Simulation summary

## Sc₂S (P6₃mc), neutral scandium vacancy (site 2 of 2), 24-atom supercell
DFT-r2SCAN results
density of states within about 0.4 eV of the Fermi energy: 0.879 states/eV per atom

## Zn₃Zr (P6₃/mmc), (0001) surface plane, 4.3 Å thick film
HISS results
work function Φ: 4.47 eV

## VSn4S3Se7 (P3m1), Sb substituting for Sn (site 2 of 4), 1 in 12
r2SCAN+D3(BJ) results
remark: doubtful: the cells may differ in a second way, such as a distortion that only some of them made, so their differences needn't come from the stated change
total magnetization of the cell: 3.123 μ_B

## SnCs₂Cl₆ (P3̄m1)
DFT-PBEsol results
remark: without LO-TO splitting
highest phonon wavenumber at q = 0 (without LO–TO splitting): 291 1/cm
lab value: SnCs2Cl6 (vacancy-ordered double perovskite, Fm-3m): highest zone-centre phonon = 308 cm⁻¹ (powder, Raman spectroscopy)

## Cu2ZnSnS4 (I-42m), Nb substituting for Sn, 1 in 4
DFT-PBEsol results
remark: doubtful: the moment doesn't fit the electron count, so bands are partly filled on this k-mesh
calculated max. energy gap near E_F: 0.227 eV
calculated gap between the highest occupied and lowest unoccupied levels: 0.000 eV

## MoZrSi (Pnma), (001) surface plane, 4.1 Å thick film
MS-B86bl results
density of states within about 0.2 eV of the Fermi energy: 1.025 states/eV per atom

## ZnTi₂N, film, in (101̄0) orientation,, thickness ≈ 13 Å, Hf substituted for the outermost Ti
DFT-HSE06 results
density of states within about 0.2 eV of the Fermi energy: 0.378 states/eV per atom

## ZnAuY₂ (P4/mmm), neutral antisite yttrium on the zinc sublattice, relative to the pure elements, supercell of 32 atoms
MS-PBEl results
remark: doubtful: it includes the strain energy of another functional's geometry
formation enthalpy: 2.42 eV

## AlCu₃Co₂Ni₆ (Immm)
EAM (force field) results
cell volume per atom: 11.5 Å3/atom

## RuNi2Ga3 (P4/mmm)
DFT-r2SCAN results
density of states within about 0.4 eV of the Fermi energy: 0.400 states/eV per atom

## ZrSe₂I₂, 2D sheet
DFT-PBEsol results
calculated max. energy gap near E_F: 1.321 eV
calculated gap between the highest occupied and lowest unoccupied levels: 1.321 eV

## InAg₂Sr₅ (Fmmm)
HISS results
density of states within about 0.4 eV of the Fermi energy: 0.606 states/eV per atom

## TiZrO₄, film, in (110) orientation,, t_film ≈ 7 Å, surface ∥ parent {100}_tet, Se replacing the outermost O
MS-B86bl results
work function Φ: 5.17 eV

## La₃P₂S (P3̄m1), (112̄0) surface plane, 8.4 Å thick film
WC results
density of states within about 0.2 eV of the Fermi energy: 0.459 states/eV per atom

## ZnAuRh₂Ba₄ (P6̄m2)
PET-OMat-S (machine-learned potential) results
cell volume per atom: 38.8 Å3/atom

## CdGeP₂ chalcopyrite, hafnium-on-cadmium substitution, 1 out of 16
N12 results
remark: doubtful: the moment doesn't fit the electron count, so bands are partly filled on this k-mesh
calculated max. energy gap near E_F: 0.889 eV
calculated gap between the highest occupied and lowest unoccupied levels: 0.000 eV
lab value: undoped CdGeP2 (chalcopyrite, I-42d): band gap = 1.72 eV

## Pb2AlTaO6 (R-3)
vdW-DF-cx results
calculated max. energy gap near E_F: 2.709 eV
calculated gap between the highest occupied and lowest unoccupied levels: 2.709 eV

## Y3Ni2Zn (P4/mmm), (101) surface, 9.7 Å film
HISS results
remark: doubtful: it includes the strain energy of another functional's geometry
γ_surf: 1.47 J m-2

## EuRbS₂O₈ (C2/c), bromine-on-oxygen substitution (site 2 of 4), 1 out of 32
DFT-HSE06 results
substitution energy: 2.89 eV

## Ag₂SiTe₃ (Cmc2₁), (010) surface plane, 7.6 Å thick film
DFT-PBEsol results
γ_surf: 0.19 J m-2

## In₂Rh (P6̄2m)
DFT-r2SCAN results
cell volume per atom: 19.1 Å3/atom

## HgInAg₆Mg₄ (P2/m)
DFT (LDA) results
density of states within about 0.4 eV of the Fermi energy: 0.246 states/eV per atom

## L10 NiCo, (110) surface plane, 6.9 Å thick film
DFT-PBEsol results
magnetization M: 1.23 μ_B/atom

## Al₂In₆N₅P₃ (P1), cobalt-on-aluminum substitution (next to 1 N), 1 out of 4
BEEF-vdW results
remark: doubtful: it includes the strain energy of another functional's geometry
substitution energy: 2.31 eV